First-principles data

When a Cr-for-Al substitution in trigonal Al2WO6 (space group P-31m, trigonal) is calculated with the study of a defect in HSE06 (with r2SCAN's lattice and size correction), the defect's donor level by HSE06, below the conduction-band bottom is 2.75 eV, the defect's acceptor level by HSE06, above the valence-band top is 3.51 eV and the defect's deepest level by HSE06, from the nearer band edge is 1.10 eV.
When Zn2InPN4 (space group Pmn21) is calculated with HSE06 hybrid DFT, the volume is 12 Å³ per atom.
When Mg2CdS3 (space group Fdd2) is calculated with r2SCAN meta-GGA, the bulk modulus is 60 GPa.
We ran r2SCAN+rVV10 on monoclinic Ba3(UO2)2(As2O7)(AsO4)2 (space group C2/c, monoclinic) and found that its formation energy is -2.5 eV per atom.
We ran r2SCAN meta-GGA on tetragonal Sc10C3Bi4 (space group I4/mmm, tetragonal) and found that its elongation of the equilibrium shape is 1, its flatness of the equilibrium shape is 2.04, its share of the equilibrium shape on its main form of face is 51 %, its mean surface energy of the equilibrium shape is 0.757 J/m², its formation energy of a 5 nm particle is -0.646 eV per atom and its sphericity of the equilibrium shape is 0.79.
We ran r2SCAN meta-GGA on 2H Cu3Al martensite and found that its formation energy is -0.2 eV per atom. Measurements on Cu3Al (phase not stated) find a formation enthalpy of -16.8 kcal/mol (298 K).
We ran r2SCAN meta-GGA on orthorhombic Ni2Os (space group Immm, orthorhombic) and found that its shear modulus is 117 GPa and its Young's modulus is 309 GPa.
We ran r2SCAN meta-GGA on monoclinic ThIrH3 (space group P2_1/m, monoclinic) and found that its density is 12.52 g/cm³, its energy above competing phases is -31 meV/atom, its cohesive energy is 4.62 eV/atom and its states at Fermi level is 0.29 per eV per atom.
We ran HSE06 hybrid DFT on chernovite-(Y) (yttrium arsenate) and found that its electronic permittivity is 3.19, its lowest optical vibration at Γ is 103 cm⁻¹ and its highest vibration at Γ, with the longitudinal shift is 954 cm⁻¹.
We ran r2SCAN meta-GGA on langasite-type La3Zn3Ge2SbO14 and found that its computed band gap is 3.5 eV.
We ran r2SCAN meta-GGA on orthorhombic PrRhIn2 (space group Cmcm, orthorhombic) (remark: 4f moments left out) and found that its magnetic moment is 0.0 μB per atom.
We ran r2SCAN0 on triclinic Ca7Cd(O2)8 (space group P1, triclinic) and found that its volume is 12 Å³ per atom.
When orthorhombic CaTiO3 (space group Pnma) is calculated with r2SCAN+rVV10, the bulk modulus is 195 GPa. As measured, it has a bulk modulus of 180.6 GPa (X-ray diffraction in a diamond-anvil cell).
We ran r2SCAN, against HSE06's band edges on interstitial S in trigonal ZnHfN2 (space group P3m1, trigonal) and found that its defect's donor level, below the conduction-band bottom is 2.49 eV.
We ran r2SCAN+U on ludwigite-type Ni5HfO4(BO3)2 and found that its volume is 10 Å³ per atom. When Ni5HfO4(BO3)2 (Pnma) is measured, the volume is 9.78 Å³/atom (diffraction).
We ran r2SCAN meta-GGA on tetragonal sodium dysprosium tungstate (space group I-4, tetragonal) and found that its formation energy is -2.8 eV per atom.
We ran r2SCAN+rVV10 on HfTi2N2 (space group Immm) and found that its magnetic moment is 0.0 μB per atom.
When a (011)-oriented monoclinic strontium zinc tungstate surface (space group P2_1/c, monoclinic) is calculated with r2SCAN meta-GGA (remark: perhaps lowered by a distortion), the surface energy is 1.1 J/m².
We ran HSE06 hybrid DFT on CuBe2GaS4 (space group I-4) and found that its computed band gap is 3.4 eV.
When rhombohedral Fe6Ga (space group R-3m, rhombohedral) is calculated with r2SCAN meta-GGA, the shear modulus is 71 GPa and the Young's modulus is 186 GPa.
When orthorhombic Ba4In6O13 (space group Iba2, orthorhombic) is calculated with r2SCAN meta-GGA, the magnetic moment is 0.0 μB per atom.
When monoclinic bismuth dioxide (space group C2/c, monoclinic) (no spin) is calculated with HSE06 hybrid DFT, the computed least direct gap is 2.35 eV and the density is 8.95 g/cm³. In experiments on BiO2 (C2/c), the band gap is 2.0 eV (powder).
When orthorhombic Cd4TeSe3 (space group Pmm2, orthorhombic) is calculated with HSE06+D3, the formation energy is -0.6 eV per atom.
When Sr2CaTeO6 (space group P21/c) is calculated with r2SCAN+rVV10, the volume is 14 Å³ per atom. In the lab, it shows a volume of 13.91 Å³/atom (diffraction).
When the (10-14) surface of ThHfN2 (space group R-3m) is calculated with the study of adsorption in HSE06 (starting from r2SCAN's structures), the adsorption energy of O by HSE06 is -2.082 eV.
When Cd on Bi's site in Bi2Se2S (space group Pnma) is calculated with the study of a defect in HSE06 (with r2SCAN+rVV10's lattice and size correction), the defect's donor level by HSE06, below the conduction-band bottom is 0.91 eV, the defect's acceptor level by HSE06, above the valence-band top is 0.68 eV and the defect's deepest level by HSE06, from the nearer band edge is 0.68 eV.
When rhombohedral Ca12Bi7AlGe12O48 (space group R-3, rhombohedral) is calculated with r2SCANh, the computed least direct gap is 4.01 eV, the computed band gap with spin-orbit coupling is 3.43 eV, the density is 5.65 g/cm³ and the energy above competing phases is 45 meV/atom.
When trigonal LiMgAlH6 (space group P321, trigonal) is calculated with HSE06 hybrid DFT, the volume is 9 Å³ per atom.
We ran r2SCAN meta-GGA on tetragonal BeGa2S4 (space group I-42m, tetragonal) and found that its volume is 19 Å³ per atom.
We ran r2SCAN meta-GGA on GdPt4In (space group F-43m) and found that its density is 15.89 g/cm³, its energy above competing phases is 10 meV/atom, its cohesive energy is 5.72 eV/atom and its states at Fermi level is 0.55 per eV per atom.
We ran r2SCAN+rVV10 on the (011) surface of BaZn2O3 (space group Immm) (remark: may be polar) and found that its surface energy is 2.2 J/m².
When trigonal Y8N (space group P-3m1, trigonal) (no spin) is calculated with r2SCAN meta-GGA, the density is 4.51 g/cm³, the cohesive energy is 4.53 eV/atom and the states at Fermi level is 1.827 per eV per atom.